Simulation summary

BeZnS2 (P-4m2, tetragonal), uniaxial [001] strain of +3% by r²SCAN -> mean lattice thermal conductivity at 300 K 25.15 W/(m K), lattice thermal conductivity across the c axis at 300 K 28.42 W/(m K), lattice thermal conductivity along the c axis at 300 K 18.61 W/(m K), mean lattice thermal conductivity at 300 K with a single isotope of each element 27.36 W/(m K)
Zn8S7Se (P3m1, trigonal) by PET-MAD-S 1.6 (machine-learned potential) -> mean lattice thermal conductivity at 300 K 18.79 W/(m K), lattice thermal conductivity across the c axis at 300 K 20.63 W/(m K), lattice thermal conductivity along the c axis at 300 K 15.13 W/(m K), mean lattice thermal conductivity at 300 K with a single isotope of each element 20.02 W/(m K)
zinc-blende InSb (F-43m) by GGA-PBEsol -> mean lattice thermal conductivity at 300 K 13.41 W/(m K), mean lattice thermal conductivity at 300 K with a single isotope of each element 13.49 W/(m K) [expt.: thermal conductivity 18 W/(m K) (1e+17 carriers per cm³, 273 K, n-type)]
TiGeO4 (I-4m2, tetragonal) by PET-OMAD-S (machine-learned potential) -> mean lattice thermal conductivity at 300 K 17.34 W/(m K), lattice thermal conductivity across the c axis at 300 K 19.48 W/(m K), lattice thermal conductivity along the c axis at 300 K 13.07 W/(m K), mean lattice thermal conductivity at 300 K with a single isotope of each element 17.60 W/(m K)
2H-ScCuO2 (P6_3/mmc, hexagonal) by PET-OMat-S+D3(BJ) (machine-learned potential) -> mean lattice thermal conductivity at 300 K 21.99 W/(m K), lattice thermal conductivity across the c axis at 300 K 20.04 W/(m K), lattice thermal conductivity along the c axis at 300 K 25.90 W/(m K), mean lattice thermal conductivity at 300 K with a single isotope of each element 22.63 W/(m K)
Ga2Al3N5 (R3m, rhombohedral), biaxially strained by -3.6% in the (0001) plane by PET-OMAD-S (machine-learned potential) -> mean lattice thermal conductivity at 300 K 141.3 W/(m K), lattice thermal conductivity across the c axis at 300 K 169.9 W/(m K), mean lattice thermal conductivity at 300 K with a single isotope of each element 152.4 W/(m K)
rhombohedral LaAlO3, uniaxial [1-100] strain of -1.2% by PET-OMat-S (machine-learned potential) -> mean lattice thermal conductivity at 300 K 7.608 W/(m K), mean lattice thermal conductivity at 300 K with a single isotope of each element 7.614 W/(m K) [expt.: unstrained LaAlO3 (R-3c): thermal conductivity 11.5 W/(m K) (295 K, dc heated bar)]
GaAlN2 (P3m1, trigonal) by r²SCAN (remark: doubtful: two programs disagree under PBEsol) -> mean lattice thermal conductivity at 300 K 191.3 W/(m K), lattice thermal conductivity along the c axis at 300 K 139.5 W/(m K), mean lattice thermal conductivity at 300 K with a single isotope of each element 205.9 W/(m K)
Al4Sb3As (P-43m, cubic) by r²SCAN -> mean lattice thermal conductivity at 300 K 45.04 W/(m K), mean lattice thermal conductivity at 300 K with a single isotope of each element 46.47 W/(m K)
YInSTe (R3m, rhombohedral) by r²SCAN (remark: doubtful: two programs disagree under PBEsol) -> mean lattice thermal conductivity at 300 K 1.340 W/(m K), lattice thermal conductivity across the c axis at 300 K 1.638 W/(m K), mean lattice thermal conductivity at 300 K with a single isotope of each element 1.346 W/(m K)
Cd2MgSe2Te (P3m1) by PET-MAD-S 1.6 (machine-learned potential) -> mean lattice thermal conductivity at 300 K 6.233 W/(m K), lattice thermal conductivity across the c axis at 300 K 6.719 W/(m K), lattice thermal conductivity along the c axis at 300 K 5.261 W/(m K), mean lattice thermal conductivity at 300 K with a single isotope of each element 6.396 W/(m K)
CaMg2P2 (P-3m1, trigonal) by r²SCAN -> mean lattice thermal conductivity at 300 K 8.729 W/(m K), lattice thermal conductivity across the c axis at 300 K 9.158 W/(m K), lattice thermal conductivity along the c axis at 300 K 7.872 W/(m K), mean lattice thermal conductivity at 300 K with a single isotope of each element 8.989 W/(m K)
Mg2Si (Fm-3m, cubic) by PET-OMat-S (machine-learned potential) -> mean lattice thermal conductivity at 300 K 10.18 W/(m K), mean lattice thermal conductivity at 300 K with a single isotope of each element 10.86 W/(m K) [expt.: thermal conductivity 8.2 W/(m K) (300 K)]
LaNbO4 (I41/a) by r²SCAN (remark: doubtful) -> mean lattice thermal conductivity at 300 K 3.253 W/(m K), lattice thermal conductivity across the c axis at 300 K 3.444 W/(m K), lattice thermal conductivity along the c axis at 300 K 2.870 W/(m K), mean lattice thermal conductivity at 300 K with a single isotope of each element 3.254 W/(m K)
Cd8Se3Te5 (P3m1) by PET-OMAD-S (machine-learned potential) -> mean lattice thermal conductivity at 300 K 3.292 W/(m K), lattice thermal conductivity across the c axis at 300 K 3.382 W/(m K), lattice thermal conductivity along the c axis at 300 K 3.113 W/(m K), mean lattice thermal conductivity at 300 K with a single isotope of each element 3.330 W/(m K)
Al3As2Sb (P3m1), -1% biaxial strain in the (0001) plane by PET-MAD-S 1.6 (machine-learned potential) -> mean lattice thermal conductivity at 300 K 37.63 W/(m K), lattice thermal conductivity across the c axis at 300 K 42.57 W/(m K), lattice thermal conductivity along the c axis at 300 K 27.75 W/(m K), mean lattice thermal conductivity at 300 K with a single isotope of each element 38.09 W/(m K)
GaAl3As4 (P-43m, cubic), biaxially strained by -3% in the (001) plane by PET-OMat-S+D3(BJ) (machine-learned potential) -> mean lattice thermal conductivity at 300 K 40.23 W/(m K), lattice thermal conductivity across the c axis at 300 K 39.15 W/(m K), lattice thermal conductivity along the c axis at 300 K 42.38 W/(m K), mean lattice thermal conductivity at 300 K with a single isotope of each element 40.62 W/(m K)
cubic BAs (F-43m) by GGA-PBEsol -> mean lattice thermal conductivity at 300 K 1266 W/(m K), mean lattice thermal conductivity at 300 K with a single isotope of each element 1466 W/(m K) [expt.: thermal conductivity 1500 W/(m K) (295 K, nanosecond TDTR)]
BeO (F-43m) by PET-OMat-S (machine-learned potential) -> mean lattice thermal conductivity at 300 K 326.0 W/(m K), mean lattice thermal conductivity at 300 K with a single isotope of each element 333.7 W/(m K) [expt.: BeO (P63mc): thermal conductivity 210 W/(m K) (300 K)]
AlSb (F-43m, cubic) by GGA-PBEsol -> mean lattice thermal conductivity at 300 K 39.64 W/(m K), mean lattice thermal conductivity at 300 K with a single isotope of each element 40.44 W/(m K) [expt.: thermal conductivity 0.56 W/(cm K) (zincblende, 300 K)]
full-Heusler TaFe2Al by PET-MAD-S 1.6+D3(BJ) (machine-learned potential) -> mean lattice thermal conductivity at 300 K 39.66 W/(m K), mean lattice thermal conductivity at 300 K with a single isotope of each element 40.35 W/(m K)
zinc-blende ZnS (F-43m), +1% uniaxial strain along [110] by PET-MAD-S 1.6 (machine-learned potential) -> mean lattice thermal conductivity at 300 K 39.07 W/(m K), mean lattice thermal conductivity at 300 K with a single isotope of each element 44.22 W/(m K) [expt.: unstrained ZnS (zincblende, F-43m): thermal conductivity 26.5 W/(m K) (273 K)]
BeTe (F-43m, cubic), uniaxial [001] strain of -0.5% by r²SCAN -> mean lattice thermal conductivity at 300 K 79.88 W/(m K), lattice thermal conductivity across the c axis at 300 K 80.44 W/(m K), lattice thermal conductivity along the c axis at 300 K 78.75 W/(m K), mean lattice thermal conductivity at 300 K with a single isotope of each element 161.2 W/(m K)
ZnCdTe2 (P-4m2, tetragonal) by GGA-PBEsol -> mean lattice thermal conductivity at 300 K 6.172 W/(m K), lattice thermal conductivity across the c axis at 300 K 6.412 W/(m K), mean lattice thermal conductivity at 300 K with a single isotope of each element 6.319 W/(m K) [expt.: Cd0.5Zn0.5Te (alloy, F-43m): thermal conductivity 2.473 W/(m K) (295 K, photopyroelectric diffusivity and effusivity)]
Cs2PdCl4 (P4/mmm, tetragonal) by GGA-PBEsol (remark: doubtful) -> mean lattice thermal conductivity at 300 K 0.525 W/(m K), lattice thermal conductivity across the c axis at 300 K 0.476 W/(m K), mean lattice thermal conductivity at 300 K with a single isotope of each element 0.522 W/(m K)
TiSiO4 (Cmmm, orthorhombic), +3% shear, axes [010] and [001] by PET-MAD-S 1.6 (machine-learned potential) -> mean lattice thermal conductivity at 300 K 22.15 W/(m K), mean lattice thermal conductivity at 300 K with a single isotope of each element 22.32 W/(m K)
Al4PAs2Sb (R3m), at 6 GPa by PET-OMAD-S (machine-learned potential) -> mean lattice thermal conductivity at 300 K 11.91 W/(m K), lattice thermal conductivity across the c axis at 300 K 15.03 W/(m K), mean lattice thermal conductivity at 300 K with a single isotope of each element 11.94 W/(m K)
SiTe2 (I-42d, tetragonal), uniaxial [001] strain of +1.6% by PET-OMat-S (machine-learned potential) -> mean lattice thermal conductivity at 300 K 1.443 W/(m K), lattice thermal conductivity across the c axis at 300 K 1.388 W/(m K), lattice thermal conductivity along the c axis at 300 K 1.552 W/(m K), mean lattice thermal conductivity at 300 K with a single isotope of each element 1.476 W/(m K)
Na5AuO2Te (P4/mmm, tetragonal) by r²SCAN -> mean lattice thermal conductivity at 300 K 2.695 W/(m K), lattice thermal conductivity across the c axis at 300 K 2.678 W/(m K), lattice thermal conductivity along the c axis at 300 K 2.728 W/(m K), mean lattice thermal conductivity at 300 K with a single isotope of each element 2.704 W/(m K)
AlN (F-43m, cubic) by r²SCAN -> mean lattice thermal conductivity at 300 K 308.8 W/(m K), mean lattice thermal conductivity at 300 K with a single isotope of each element 309.3 W/(m K) [expt.: AlN (P63mc): thermal conductivity 285 W/(m K) (295 K)]
Li2ZnSi (F-43m) by r²SCAN (remark: doubtful: two programs disagree under PBEsol) -> mean lattice thermal conductivity at 300 K 4.786 W/(m K), mean lattice thermal conductivity at 300 K with a single isotope of each element 4.891 W/(m K)
CaWO4 (P2/c) by GGA-PBEsol (remark: doubtful: two programs disagree under PBEsol) -> mean lattice thermal conductivity at 300 K 3.646 W/(m K), mean lattice thermal conductivity at 300 K with a single isotope of each element 3.655 W/(m K) [expt.: CaWO4 (I41/a): thermal conductivity 4.6 W/(m K) (single crystal)]